We ran PBE0 on ordered Mg0.5Zn0.5O (P3m1) (uniaxial [11-20] strain of -1.5%) and found that its calculated electronic band gap is 4.2 eV. When Mg0.5Zn0.5O (alloy, P63mc) is measured, the band gap is 4.5 eV (film).
We ran SCAN on WTaS4 (P-6m2) and found that its calculated electronic band gap is 0.0 eV.
When α-MgCl2 (R-3m) is calculated with PBE+D3(BJ), the calculated electronic band gap is 5.6 eV. In experiments on it, the band gap is 7.5 eV (estimated from Cl K X-ray emission and absorption spectra).
We ran HSE06@PBE on PbSrZr2O6 (Amm2) and found that its calculated electronic band gap is 4.9 eV.